Simulation summary

With GGA-PBEsol, we obtain for the iron manganese boride Fe3MnB2 (Fmm2, No. 42) a volume of 8.6 Å³/atom.
Calculations on C54 titanium disilicide (Fddd, No. 70) (3 GPa) with r²SCAN yield a volume of 13.7 Å³/atom. Measurements on TiSi2 (Fddd) at ambient pressure find a volume of 14.14 Å³/atom (diffraction).
With PET-OMat-S (machine-learned potential), we obtain for hafnium titanate (Pmn2_1, No. 31) a volume of 11.7 Å³/atom.
Calculations on MgZnSe2 (R3m) with LDA yield a volume of 23.6 Å³/atom.
Calculations on the barium aluminum hafnium oxide BaAl2HfO6 (P4/mmm, No. 123) (7.5 GPa) with r²SCAN yield a volume of 10.1 Å³/atom.
Calculations on the hafnium molybdenum oxide HfMoO5 (Pmn2_1, No. 31) (+2.4% uniaxial strain parallel to [010]) with SevenNet-l3i5+D3(BJ) (machine-learned potential) yield a volume of 14.8 Å³/atom.
With GGA-PBEsol, we obtain for scheelite-type thorium orthogermanate a volume of 12.6 Å³/atom. Measurements on ThGeO4 (I41/amd) find a volume of 14.24 Å³/atom (diffraction).
Calculations on the potassium iron chloride KFeCl3 (Pnma, No. 62) with GGA-PBEsol yield a volume of 22.3 Å³/atom. Measurements on it find a volume of 23.70 Å³/atom (diffraction).
Calculations on ZnHgSeTe (R3m, No. 160) with PET-MAD-S 1.6 (machine-learned potential) yield a volume of 28.9 Å³/atom.
Calculations on tin(IV) oxide (P3_121, No. 152) with MACE-MPA-0 (machine-learned potential) yield a volume of 19.4 Å³/atom. As measured, SnO2 (P42/mnm) has a volume of 11.91 Å³/atom (diffraction).
Calculations on Na4CuPdF8 (P-1) (-0.8% biaxial strain in the (100) plane) with r²SCAN yield a volume of 12.4 Å³/atom.
With PET-MAD-S 1.6 (machine-learned potential), we obtain for the hafnium titanium oxide Hf3TiO8 (I-42m, No. 121) a volume of 10.9 Å³/atom.